DFT-PBE gives CdHg$_{2}$Se$_{2}$Te (Imm2) an electronic DOS in a window of about ±0.2 eV centered on the Fermi energy of 0.419 states/eV per atom. DFT-PBEsol predicts that a sheet of FeI2 (-1% uniaxial strain along a shortest lattice vector) has an electronic DOS in a window of about ±0.2 eV centered on the Fermi energy of 1.125 states/eV per atom, a spin polarization near E$_{F}$ of -96.65 %, a largest local magnetic moment (spin contribution) of 3.355 Bohr magnetons, a total energy per atom referenced to zero strain of 0.513 meV/atom and a σ$_{2D}$ (uniaxial, tensile positive) of -0.380 N/m. DFT-r2SCAN predicts that KCdI$_{3}$ (Pm$\bar{3}$m) has an atomic volume of 42.0 A^3/atom. r2SCAN+D3(BJ) gives ordered Sn$_{0.125}$Si$_{0.875}$C (P3m1) (remark: without LO-TO splitting) a highest phonon wavenumber at q = 0 (without LO–TO splitting) of 966 cm-1. DFT-r2SCAN predicts that HfCrCSi (R3m) has an electronic DOS in a window of about ±0.2 eV centered on the Fermi energy of 0.540 states/eV per atom and a mean Fermi speed of 2.498 10⁵ m/s. DFT-PBEsol gives Ga$_{2}$AlP$_{2}$As (P3m1) (ε_[1$\bar{1}$00] = +2%, uniaxial) a lattice parameter a of 3.955 Å, a lattice constant c of 9.533 Å, a crystal density of 3.951 g/cm³, an average nearest-neighbor distance of 2.375 Å, a smallest first-neighbour distance of gallium of 2.357 Å and a longest Ga bond length in the first coordination shell of 2.450 Å. DFT-PBEsol gives RbSO₂F (No. 11) (+2% biaxial strain in the (001) plane) a longest S bond length in the first coordination shell of 1.478 Å and a strain perpendicular to the (001) plane of -0.935 %. r2SCAN+rVV10 predicts that ScIn2AlO6 (P-6m2) has a formation enthalpy of -2.70 eV atom⁻¹. GW (G0W0 from PBE) gives NaBaF$_{3}$ (Pm$\bar{3}$m) a calculated electronic band gap of 9.43 eV. HSE06@PBE gives ordered Mg$_{0.75}$Zn$_{0.25}$O (Cmmm) (+1.5% [100] uniaxial strain, lateral dimensions fixed) a calculated electronic band gap of 4.86 eV. Experimentally, MgZn2O3 (alloy, P63mc) has a band gap of 3.99 eV (film, optical transmission). r2SCAN+D4 gives MgZn$_{2}$O$_{3}$ (Cmc2$_{1}$) a calculated electronic band gap of 1.99 eV. PET-MAD-S 1.6+D3(BJ) (machine-learned potential) predicts that ordered MoS$_{1.25}$Se$_{0.75}$ (Cm) (-1.2% (100) biaxial strain) has an atomic volume of 18.4 A^3/atom. As measured, LiFePO4 (Pnma) has a = 10.324, b = 6.006, c = 4.69 Å (293 K, diffraction, on the paper's own axes). As measured, unstrained LiFePO4 (Pnma) has a density of 3.5 g/cm³. DFT-PBEsol gives LiFePO4 (Pnma) (-0.5% biaxial strain in the (001) plane) a lattice parameter a of 10.18 Å, a unit cell dimension b of 5.935 Å, a lattice constant c of 4.695 Å, a crystal density of 3.694 g/cm³, an average nearest-neighbor distance of 1.693 Å and a smallest first-neighbour distance of lithium of 2.071 Å. Experiment gives unstrained Ge (4-layer polytype, P63/mmc) a highest zone-centre phonon of 299 cm⁻¹ (powder, Raman). GFN1-xTB (tight binding) predicts that hexagonal-diamond germanium (P6$_{3}$/mmc) (+2.4% [11$\bar{2}$0] uniaxial strain, lateral dimensions fixed) (remark: without LO-TO splitting) has a highest phonon wavenumber at q = 0 (without LO–TO splitting) of 222 cm-1. In the lab, unstrained La2O3 (P-3m1) shows a highest zone-centre phonon of 408 cm⁻¹ (single crystal, Raman spectroscopy). PBE+D3(BJ) gives hexagonal lanthanum oxide (-1.5% (0001) biaxial strain) (remark: without LO-TO splitting) a highest phonon wavenumber at q = 0 (without LO–TO splitting) of 439 cm-1. PET-MAD-S 1.6 (machine-learned potential) gives Mo$_{2}$NbCN$_{2}$ (Pm) an atomic volume of 11.2 A^3/atom. MACE-MPA-0+D3(BJ) (machine-learned potential) predicts that LaBiS$_{2}$Cl$_{2}$ (R3m) (at a pressure of 6 GPa) has an atomic volume of 24.2 A^3/atom. DFT (LDA) gives ordered InP$_{0.25}$As$_{0.5}$Sb$_{0.25}$ (Pm) a lattice parameter a of 6.082 Å, a unit cell dimension b of 4.304 Å, a lattice constant c of 8.634 Å, a crystal density of 5.598 g/cm³, an average nearest-neighbor distance of 2.599 Å and an angle between the a and c axes of the conventional cell of 90.03 degrees. DFT (LDA) gives ordered MnS$_{0.5}$Se$_{0.5}$ (C2/m) (ε_[001] = +1.6%, uniaxial) (remark: doubtful: the gap is so narrow that the bands may be crossed or inverted) a calculated electronic band gap of 0.02 eV. AM05 gives LaInBi (I4$_{1}$md) an electronic DOS in a window of about ±0.2 eV centered on the Fermi energy of 0.533 states/eV per atom. vdW-DF predicts that TiReS$_{2}$Se$_{2}$ (P$\bar{6}$m2) (-2.25% (0001) biaxial strain) (remark: doubtful) has a total magnetic moment per atom of 0.07 μB per atom. DFT-PBEsol predicts that YSc$_{3}$Al$_{3}$N$_{7}$ (R3m) (+1.2% (0001) biaxial strain) has a strain perpendicular to the (0001) plane of -0.474 %. DFT-PBEsol gives a sheet of TiS2 (on the lattice of TiSe2) a calculated electronic band gap of 0.37 eV. DFT (LDA) predicts that CuS (Pmmn) has a calculated electronic band gap of 0.00 eV. HSE06@PBE gives CO$_{2}$ (carbon dioxide) (P6$_{3}$22) a calculated direct band gap of 8.153 eV. PBEsol+D3 gives ordered BaS$_{0.5}$Te$_{0.5}$ (R$\bar{3}$m) an atomic volume of 35.9 A^3/atom. DFT-PBEsol predicts that Sn$_{2}$Zr$_{2}$CGe$_{3}$ (R3m) has an electronic DOS in a window of about ±0.2 eV centered on the Fermi energy of 0.425 states/eV per atom. In the lab, ZrSiO4 (I41/amd) shows a volume of 10.94 Å³/atom (diffraction). DFT-PBE gives ZrSiO$_{4}$ (zirconium silicate) (F$\bar{4}$3m) an atomic volume of 23.8 A^3/atom. PW91 predicts that InGaCuO$_{4}$ (R3m) has a total magnetic moment per atom of 0.14 μB per atom. DFT-PBEsol predicts that Hf$_{2}$SiN$_{3}$ (C2/m) has a calculated electronic band gap of 0.00 eV. BLYP predicts that γ-copper(I) bromide (ε_[110] = +0.8%, uniaxial) has a total energy per atom referenced to zero strain of 0.164 meV/atom and a stress along the uniaxial loading direction (positive for tension) of 0.234 GPa. DFT (LDA) gives rock-salt hafnium nitride (Fm$\bar{3}$m) (remark: without LO-TO splitting) a highest phonon wavenumber at q = 0 (without LO–TO splitting) of 519 cm-1.